Calculated properties

CsHgBiF6 in P3 / G0W0+BSE / binding energy of the lowest direct exciton: 1.693 eV / energy of the lowest bright exciton: 4.995 eV / refractive index at 589 nm with excitons: 1.775
CaNb₂O₆ (calcium niobium oxide) in C2/m, monoclinic / G0W0+BSE / binding energy of the lowest direct exciton: 0.989 eV / energy of the lowest bright exciton: 4.960 eV / refractive index at 589 nm with excitons: 2.067 [lab value: CaNb2O6 (fersmite, Pbcn): refractive index = 2.1 (single crystal, middle principal value)]
NO₂ in Im3̄, cubic, at 4 gigapascals / HSE06+BSE / binding energy of the lowest direct exciton: 3.251 eV / energy of the lowest bright exciton: 3.354 eV
BeO (beryllium oxide) in F4̄3m, cubic / HSE06+BSE / binding energy of the lowest direct exciton: 0.630 eV / energy of the lowest bright exciton: 8.788 eV / refractive index at 589 nm with excitons: 1.824 [lab value: BeO (P63mc): refractive index = 1.679 (long-wavelength limit, n infinity); BeO (wurtzite, P63mc): exciton binding energy = 175 meV]
hexagonal La₂O₃ in P3̄m1, trigonal, +0.8% (101̄0) biaxial strain / HSE06+BSE (remark: doubtful) / binding energy of the lowest direct exciton: 0.494 eV / refractive index at 589 nm with excitons: 2.207 [lab value: unstrained La2O3 (P-3m1): refractive index = 2]
Li₂O (lithium oxide) in Pnma, orthorhombic, uniaxial strain ∥ [100]: -0.8% / HSE06+BSE / binding energy of the lowest direct exciton: 0.923 eV / energy of the lowest bright exciton: 6.628 eV / refractive index at 589 nm with excitons: 1.794 [lab value: unstrained Li2O (Fm-3m): refractive index = 1.644 (at 589 nm, handbook value)]
RbSnAlF6 in P1 / HSE06+BSE / binding energy of the lowest direct exciton: 1.403 eV / energy of the lowest bright exciton: 4.733 eV / refractive index at 589 nm with excitons: 1.712
scheelite-type O₄ScV in I4₁/a, tetragonal, -1.5% (001) biaxial strain / G0W0+BSE / binding energy of the lowest direct exciton: 0.777 eV / energy of the lowest bright exciton: 3.673 eV / refractive index at 589 nm with excitons: 2.397
ClF in P2₁/c, monoclinic, at 3 gigapascals / HSE06+BSE / binding energy of the lowest direct exciton: 2.202 eV
LiNaO₄SiSr in I4̄, tetragonal, -3% (001) biaxial strain / G0W0+BSE / binding energy of the lowest direct exciton: 0.763 eV / refractive index at 589 nm with excitons: 1.746
NaAgF₆ (sodium silver fluoride) in R3̄, rhombohedral, uniaxial strain ∥ [11̄00]: -1% / G0W0+BSE / binding energy of the lowest direct exciton: 3.769 eV
cubic MnZrF6 in Fm-3m / HSE06+BSE / binding energy of the lowest direct exciton: 1.853 eV / refractive index at 589 nm with excitons: 1.442
α-KrF2 in I4/mmm, at 6 GPa / HSE06+BSE / binding energy of the lowest direct exciton: 3.727 eV / energy of the lowest bright exciton: 2.660 eV
InMnGaF₆ (indium manganese gallium fluoride) in P312, trigonal, +3% (0001) biaxial strain / G0W0+BSE / binding energy of the lowest direct exciton: 1.799 eV / refractive index at 589 nm with excitons: 1.551
Hf3TiO8 in C2/m / HSE06+BSE / binding energy of the lowest direct exciton: 0.661 eV / refractive index at 589 nm with excitons: 2.223
wolframite-type GaO₄Ta in P2/c, monoclinic, uniaxial strain ∥ [100]: +0.5% / HSE06+BSE (remark: doubtful: the k-points may have missed a band edge, or a crossing of bands) / binding energy of the lowest direct exciton: 0.561 eV
Br₂H₄MgO₂ in C2/m, monoclinic / HSE06+BSE / binding energy of the lowest direct exciton: 0.749 eV / energy of the lowest bright exciton: 5.016 eV / refractive index at 589 nm with excitons: 1.772
SrBaO4 in C2/m / HSE06+BSE / binding energy of the lowest direct exciton: 1.474 eV / refractive index at 589 nm with excitons: 1.865
delafossite CuLaO₂ in R3̄m, rhombohedral / HSE06+BSE (remark: doubtful) / binding energy of the lowest direct exciton: 0.676 eV / energy of the lowest bright exciton: 3.259 eV / refractive index at 589 nm with excitons: 2.270
KLaS₂ (potassium lanthanum sulfide) in P6₃/mmc, hexagonal / HSE06+BSE (remark: doubtful) / binding energy of the lowest direct exciton: 0.584 eV / refractive index at 589 nm with excitons: 2.390
anatase O₂Ti in I4₁/amd, tetragonal / HSE06+BSE / binding energy of the lowest direct exciton: 0.358 eV / energy of the lowest bright exciton: 3.599 eV / refractive index at 589 nm with excitons: 2.584 [lab value: refractive index = 2.55 (anatase, visible); O2Ti (I41/amd): exciton binding = 0.18 eV (for the direct exciton, relative to the direct gap, at 20 K, by photoemission and ellipsometry, on an n-doped single crystal)]
M-type LuO₄Ta in C2/c, monoclinic, uniaxial strain ∥ [001]: -1.5% / HSE06+BSE (remark: doubtful) / binding energy of the lowest direct exciton: 0.774 eV / energy of the lowest bright exciton: 5.411 eV / refractive index at 589 nm with excitons: 2.188
SSeSi in C2/m, monoclinic / HSE06+BSE / binding energy of the lowest direct exciton: 1.139 eV / refractive index at 589 nm with excitons: 2.253
elpasolite F₆K₂LiSc / HSE06+BSE / binding energy of the lowest direct exciton: 3.212 eV / energy of the lowest bright exciton: 6.554 eV / refractive index at 589 nm with excitons: 1.541
AlAsO₄ in P2₁, monoclinic / HSE06+BSE / binding energy of the lowest direct exciton: 1.855 eV / refractive index at 589 nm with excitons: 1.587 [lab value: AlAsO4 (trigonal, P3121): refractive index = 1.596 (at 589.6 nm)]
YLi₅F₈ (yttrium lithium fluoride) in I4̄m2, tetragonal, constrained to the LaLi₅F₈ lattice / HSE06+BSE / binding energy of the lowest direct exciton: 1.995 eV / energy of the lowest bright exciton: 7.524 eV / refractive index at 589 nm with excitons: 1.502
ordered Mg₀.₄Zn₀.₆O in I4̄m2, tetragonal, -3% (001) biaxial strain / HSE06+BSE / binding energy of the lowest direct exciton: 0.491 eV / energy of the lowest bright exciton: 2.601 eV
F₄LaO₄Y₃ in I4mm, tetragonal / HSE06+BSE (remark: doubtful) / binding energy of the lowest direct exciton: 1.154 eV / energy of the lowest bright exciton: 5.432 eV / refractive index at 589 nm with excitons: 1.895
GeMg₂O₈Si₂ in C2, monoclinic / HSE06+BSE / binding energy of the lowest direct exciton: 0.748 eV / refractive index at 589 nm with excitons: 1.824
CsAgSnCl₆ (cesium silver tin chloride) in P312, trigonal, sheared by +6.75% between the [112̄0] and [11̄00] axes / G0W0+BSE / binding energy of the lowest direct exciton: 1.517 eV / refractive index at 589 nm with excitons: 1.665
Li7TaO6 in R3 / HSE06+BSE / binding energy of the lowest direct exciton: 1.913 eV / energy of the lowest bright exciton: 4.719 eV / refractive index at 589 nm with excitons: 1.953
GeO₆Zr₂ in Cm, monoclinic / HSE06+BSE / binding energy of the lowest direct exciton: 0.568 eV / refractive index at 589 nm with excitons: 2.113